DFT results

At the r2SCAN level, a two-dimensional crystal of ScTeCl (-1% uniaxial strain along a shortest lattice vector) shows a hole mass (harmonic mean over directions) of 1.653 m_e, an energy relative to the unstrained cell of 0.249 meV/atom and a uniaxial stress, positive in tension of -0.135 N/m.
According to PBE, Si2GeO6 (C222) (+2% biaxial strain in the (001) plane) has a lattice constant a of 5.270 Å, a lattice constant b of 9.285 Å, a lattice constant c of 5.555 Å, a density of 2.746 g/cm³, a mean distance to the nearest neighbour of 1.643 Å and a shortest distance from Si to its first shell of neighbours of 1.627 Å.
According to LDA, CoPO4 (P3121) (remark: doubtful: it includes the strain energy of another functional's geometry) has a formation energy of -1.80 eV/atom.
At the revPBE level, NiCuAl2 (P4/mmm) (-1% biaxial strain in the (001) plane) shows a density of states within about 0.2 eV of the Fermi level of 0.221 states/eV per atom.
According to r2SCAN, InAlO3 (P63/mmc) (-1% biaxial strain in the (10-10) plane) (remark: doubtful) has a hole mass (harmonic mean over directions) of 1.440 m_e.
According to PBEsol, KLi3H8N4 (I-4) has a mean electron effective mass of 0.56 m_e.
At the PBEsol level, InGa2AlO6 (R3) (-2.4% biaxial strain in the (0001) plane) shows a volume of 9.9 Å³/atom.
According to HSE03, ordered Hf0.5Ti0.5S2 (P-3m1) (+2.4% uniaxial strain along [0001]) has a calculated smallest direct gap of 1.133 eV.
At the PBEsol level, ordered Hf0.5Zr0.5O2 (R-3m) shows a lattice constant a of 3.566 Å, a lattice constant c of 17.47 Å, a density of 8.639 g/cm³ and a mean distance to the nearest neighbour of 2.176 Å.
At the revPBE level, tetragonal PbTiO3 (remark: doubtful: it includes the strain energy of another functional's geometry) shows a formation energy of -2.14 eV/atom. Measurements on PbTiO3 (P4mm) find a formation enthalpy of -286.5 kcal/mol, or -2.485 eV/atom (distorted CaTiO3 type, 298 K).
According to PET-OMat-S (machine-learned potential), BaTi2Sb2S (P4/mmm) has a shear modulus (Hill average) of 27.50 GPa, a Young's modulus (Hill average) of 71.20 GPa, an elastic constant C11 of 147.9 GPa, an elastic constant C12 of 24.95 GPa, an elastic constant C13 of 31.98 GPa and an elastic constant C33 of 71.92 GPa.
According to PBE0@PBE, a sheet of BiInSe2Te (-1% biaxial strain in its plane) (remark: doubtful) has an ionization energy of 6.25 eV.
According to PBE, NbN (I41md) (-1.5% biaxial strain in the (001) plane) has a lattice constant a of 2.867 Å, a lattice constant c of 10.40 Å, a density of 8.306 g/cm³, a mean distance to the nearest neighbour of 2.200 Å, a shortest distance from N to its first shell of neighbours of 2.200 Å and a longest distance from N to its first shell of neighbours of 2.259 Å. When unstrained NbN (hexagonal) is measured, the density is 8.4 g/cm³.
At the HSEsol level, ScPb2NbO6 (Amm2) (-1.5% biaxial strain in the (001) plane, other dimensions held) shows a calculated smallest direct gap of 3.721 eV. In experiments on unstrained ScPb2NbO6 (alloy, Pm-3m), the band gap is 3.2 eV (optical absorption edge).
According to PBE, Sc4Co4Ge7 (I4/mmm) has a volume of 15.3 Å³/atom.
According to PBE, SbGaAl2N4 (Pm) (remark: doubtful: it includes the strain energy of another functional's geometry) has a formation energy of -0.53 eV/atom.